Simulation summary

When an isolated sheet of ordered PbS0.5Se0.5 is calculated with PET-OMat-S (machine-learned potential), the mean in-plane stiffness (2D Young's modulus) is 33.86 N/m.
When KNbO3 (P4mm) (+0.8% uniaxial strain along [100]) is calculated with PBEsol (remark: without LO-TO splitting), the highest-frequency Γ mode without LO–TO splitting is 576 cm-1. Experimentally, unstrained KNbO3 (orthorhombic perovskite, Amm2) has a highest zone-centre phonon of 602 cm⁻¹ (ceramic, 300 K, Raman scattering).
When MgZn2O3 (P-3m1) (+4.5% biaxial strain in the (0001) plane, other dimensions held) is calculated with PBEsol, the avg. NN distance r_NN is 2.184 angstrom, the shortest bond length from Zn to its first coordination sphere is 2.194 angstrom and the longest Zn bond length in the first coordination shell is 2.204 angstrom.
We ran PET-OMAD-S (machine-learned potential) on Sr2H2ClBr (P4mm, No. 99) (at 16 gigapascals) (remark: without LO-TO splitting) and found that its highest-frequency Γ mode without LO–TO splitting is 1158 cm-1.
When CuNb (R-3m, No. 166) is calculated with PBEsol, the mean atomic volume is 14.8 Å³ per atom.
When Au5HCl4 (I4/mmm, No. 139) (at 3 gigapascals) is calculated with r2SCAN+D3(BJ), the length of lattice vector a is 10.16 angstrom, the c-axis length is 4.092 angstrom, the density is 8.873 g/cc, the avg. NN distance r_NN is 2.172 angstrom, the shortest bond length from Cl to its first coordination sphere is 2.415 angstrom and the longest Cl bond length in the first coordination shell is 2.415 angstrom.
We ran PBE on Zn2Ta (P6_3/mmc, No. 194) (biaxially strained by +1% in the (0001) plane) and found that its relative change in the (0001) interplanar spacing is -0.632 %.
We ran PBEsol+D3(BJ) on RbBr (Pm-3m, No. 221) and found that its average electronic part of the relative permittivity is 3.119, its directionally averaged long-wavelength refractive index is 1.766 and its signed birefringence (n_ε − n_ω) is 0.000. When RbBr (Fm-3m) is measured, the electronic permittivity is 2.3 (square of refractive index) and the refractive index is 1.553 (powder, at 589 nm, grain immersion in white light).
When FeCo (Cmmm, No. 65) is calculated with optB88-vdW, the mean atomic volume is 11.3 Å³ per atom. In the lab, FeCo (Pm-3m) shows a volume of 11.66 Å³/atom (diffraction).
We ran PBE on SrBaAsI (R3m, No. 160) and found that its lowest optical phonon frequency at Γ (imaginary shown as negative) is 50.78 cm-1.
We ran LAK on RuSi2 (Fm-3m) and found that its mean atomic volume is 15.1 Å³ per atom.
When an isolated sheet of Bi2MgSe4 is calculated with WC, the ionization potential is 5.15 eV.
When Pb4S2SeTe (P3m1, No. 156) is calculated with BLYP, the theoretical minimum direct band gap is 1.131 eV.
We ran PET-OMAD-S (machine-learned potential) on LiCu2Lu (Fm-3m, No. 225) and found that its ΔH_f is -0.03 eV per atom.
We ran PBE+D3(BJ) on Ga4Te2SeS (P3m1) and found that its avg. NN distance r_NN is 2.501 angstrom, its length of lattice vector a is 3.896 angstrom, its c-axis length is 16.11 angstrom and its mean distance between the gallium site and the 4 closest atoms is 2.529 angstrom.
We ran AM05 on rocksalt NaBr (biaxially strained by -3.6% in the (001) plane) and found that its theoretical minimum direct band gap is 4.274 eV. In experiments on unstrained NaBr (Fm-3m), the band gap is 7.4 eV.